Calculated properties

[r2SCAN meta-GGA] trigonal Rb2GeF6: average volume per atom = 15.6 Å3/atom [measured: volume = 15.61 Å³/atom (diffraction)]
[r2SCAN+rVV10] cubic NaLa3S4 (space group Pm-3m, no. 221): average volume per atom = 24.9 Å3/atom
[DFT (PBEsol)] rhombohedral Ba3Ca2Au2Te2 (space group R-3m, no. 166): average volume per atom = 36.9 Å3/atom
[r2SCAN+D4] rhombohedral LuBiO3 (space group R3c, no. 161): average volume per atom = 15.0 Å3/atom
[r2SCAN meta-GGA] orthorhombic WPO4N (space group Pmc2_1, no. 26): average volume per atom = 13.2 Å3/atom
[r2SCAN meta-GGA] tetragonal NaLi2InP2 (space group I-42d, no. 122): average volume per atom = 20.2 Å3/atom
[HSE06 hybrid DFT] LuMg2SbO6 (space group R3): average volume per atom = 11.5 Å3/atom
[r2SCAN+rVV10] tetragonal SeBr2Cl2 (space group I-42m, no. 121): average volume per atom = 28.6 Å3/atom
[r2SCAN meta-GGA] orthorhombic ScTcRu (space group Imma, no. 74): average volume per atom = 16.5 Å3/atom
[rev-vdW-DF2] trigonal PbMgSe2 (space group P3m1, no. 156): average volume per atom = 28.9 Å3/atom
[r2SCAN meta-GGA] orthorhombic Ba2RhGe (space group Amm2, no. 38): average volume per atom = 31.7 Å3/atom
[r2SCAN meta-GGA] Ti3B2N2 (space group R-3m): average volume per atom = 9.1 Å3/atom